Calculated properties

We ran r²SCAN on B2 ScAg and found that its mean atomic volume is 20.0 Å³ per atom. Measurements on ScAg (Pm-3m) find a volume of 19.86 Å³/atom (diffraction).
When trigonal Hg3 Se1 Te2 (P3m1) (-3.6% strain applied along the [0001] axis) is calculated with GGA-PBEsol, the mean atomic volume is 32.2 Å³ per atom.
We ran GGA-PBE on LaSc2SbO6 (R32) and found that its mean atomic volume is 13.4 Å³ per atom.
We ran GGA-PBEsol on monoclinic Ga1 In3 N4 (Pm) (+1% strain applied along the [010] axis) and found that its mean atomic volume is 14.4 Å³ per atom.
When Ga4AlAs5 (I-4) is calculated with GFN1-xTB (tight binding), the mean atomic volume is 23.6 Å³ per atom.
When rhombohedral Fe3 Y1 (R-3m) is calculated with r²SCAN, the mean atomic volume is 15.8 Å³ per atom.
When tetragonal Co5 Fe2 (I4/mmm) (biaxial ε_∥ = -0.5%, (001) plane) is calculated with EAM (force field), the mean atomic volume is 11.3 Å³ per atom.
When monoclinic Se1 Te7 V3 W1 (Pm) (biaxial ε_∥ = -1%, (001) plane) is calculated with r2SCAN+rVV10, the mean atomic volume is 23.9 Å³ per atom.
When orthorhombic Ge1 O6 Si2 (C222) (biaxial ε_∥ = -2.4%, (001) plane) is calculated with rigid-ion Morse (force field), the mean atomic volume is 14.6 Å³ per atom.
When rhombohedral Ge4 Sn1 (R3m) (biaxial ε_∥ = -1.2%, (010) plane) is calculated with MACE-MPA-0 (machine-learned potential), the mean atomic volume is 25.2 Å³ per atom.
When orthorhombic As4 Ca3 Sr1 Zn2 (Amm2) is calculated with PET-MAD-S 1.6 (machine-learned potential), the mean atomic volume is 28.9 Å³ per atom.
We ran WC on rock-salt YN (Fm-3m) and found that its mean atomic volume is 14.4 Å³ per atom. Experiment gives YN (Fm-3m) a volume of 14.65 Å³/atom (diffraction).
When cubic Ba2BiTaO6 (Fm-3m) is calculated with PET-OMAD-S (machine-learned potential), the mean atomic volume is 15.8 Å³ per atom.
When Ta6CN2 (P-31c) is calculated with GGA-PBE, the mean atomic volume is 13.6 Å³ per atom.
When tetragonal Hf1 O9 Sr3 Ti2 (P4/mmm) (biaxial ε_∥ = +2.25%, (001) plane) is calculated with PET-OMat-S (machine-learned potential), the mean atomic volume is 13.4 Å³ per atom.
When monoclinic Co2 In1 Sb1 (P2₁) (+1.5% strain applied along the [001] axis) is calculated with GGA-PBEsol, the mean atomic volume is 15.2 Å³ per atom.